First-principles data

Fe2Ge (No. 57)
functional: r2SCAN meta-GGA
ΔEf: 0.09 eV per atom

TlSe-type TlInS2 (No. 140)
functional: r²SCAN+rVV10
hole effective mass in the heaviest direction: 1.84 m₀
separation ΔE between the top valence band and the next lower band at the hole band edge: 1.17 eV
minimum energy separation to the next conduction band for states near the CBM: 1.72 eV
closest approach in energy of the top valence band to the next lower band around the VBM: 1.08 eV
average effective mass of the heavier carrier: 0.57 m₀

TeSe (No. 1)
functional: r²SCAN+rVV10
ΔEf: -0.01 eV per atom

ilmenite-type CdTiO3
functional: vdW-DF3-opt2
mass density: 5.83 g/cm3
formation energy with respect to competing phases: -25 meV per atom
observed: density 5.8 g/cm³ (ilmenite)

Ca2SbO3(OH)3 (No. 31)
functional: r2SCAN meta-GGA
electronic part of the relative permittivity (εel): 3.14
lowest Γ-point optical vibrational wavenumber: 88 cm-1
maximum phonon frequency ω_max at Γ (with NAC): 2910 cm-1
average polar-mode frequency ⟨ω⟩: 289 cm-1

calcite-type ScBO3
functional: GW (G₀W₀@r²SCAN)
computed bandgap energy: 7.59 eV

Li2PbGeS4 (No. 121)
functional: r²SCAN+rVV10
mean atomic volume: 20.6 Å³/atom

Li3BaHg2 (No. 191)
functional: DFT (PBEsol)
mean atomic volume: 23.8 Å³/atom

LiBiF6 (No. 148)
functional: r2SCAN meta-GGA
net magnetization: 0.00 μB/atom

Cs2K2HgS2 (No. 156)
functional: r²SCAN with spin-orbit coupling
r²SCAN spin-splitting energy ΔE at the CBM: 313 meV
single-axis spin fraction at the valence band edge in r²SCAN: 99 %
VB-edge spin splitting Δv from r2SCAN: 7 meV
VBM k-linear spin-splitting strength (r2SCAN+SOC): 0.07 eV Å
valley splitting at the valence band maximum (r2SCAN): 0.000 meV

Y2BeN2S (No. 166)
functional: r2SCAN meta-GGA
formation energy with respect to competing phases: 54 meV per atom

La2O2(C4O4) (C2/m)
functional: r2SCAN meta-GGA
mean atomic volume: 13.4 Å³/atom

D022-TiGa3
functional: r2SCAN meta-GGA
minimum plasma frequency over all directions: 4.49 eV
maximum plasma frequency over all directions: 4.98 eV
Fermi velocity (RMS average): 6.49 10⁵ m/s
resistivity × mean free path (ρλ): 14.3 10⁻¹⁶ Ω m²
best-axis ρλ product: 13.9 10⁻¹⁶ Ω m²
resistivity scaling figure of merit ρ0 × λ (worst axis): 15.1 10⁻¹⁶ Ω m²

TaSbO4 (Pna21)
functional: HSE06 hybrid DFT
computed bandgap energy: 4.21 eV
observed: band gap 3.7 eV (powder, diffuse reflectance)

TiSnF6 (No. 148)
functional: r2SCAN meta-GGA
ion-clamped dielectric constant (r²SCAN): 3.24

NaBaP (P63/mmc)
functional: r²SCAN+rVV10
ΔEf: -0.94 eV per atom

Sr4SnS5 (No. 87)
functional: HSE06 hybrid DFT
computed minimum direct band gap: 2.27 eV

Ca2MgWO6 (P21/c)
functional: r²SCAN, of the electrons alone, at long wavelengths
optical refractive index: 2.020
linear birefringence: 0.028

2M-WS2
functional: r²SCAN+rVV10
mean atomic volume: 18.3 Å³/atom
observed: WS2 (R3m): volume 17.74 Å³/atom (diffraction)

RbMo2SbO8 (No. 15)
functional: r²SCAN+rVV10
mean atomic volume: 13.7 Å³/atom

BaTb2NiO5 (No. 71)
functional: r2SCAN meta-GGA
mean atomic volume: 13.7 Å³/atom
observed: volume 13.90 Å³/atom (diffraction)

BaC4O4 (No. 119)
functional: r2SCAN meta-GGA
mean atomic volume: 15.8 Å³/atom
observed: BaC4O4 (I4/mcm): volume 13.94 Å³/atom (diffraction)

MnBr3 (No. 144)
functional: r²SCAN+rVV10
largest site-resolved magnetic moment: 3.79 Bohr magnetons
μ_0M_s: 0.44 T
energy by which FM order is favored over the best competing order: 24 meV per magnetic atom

TlPt2Se3 (No. 166)
functional: r2SCAN meta-GGA
electronic part of the relative permittivity (εel): 13.77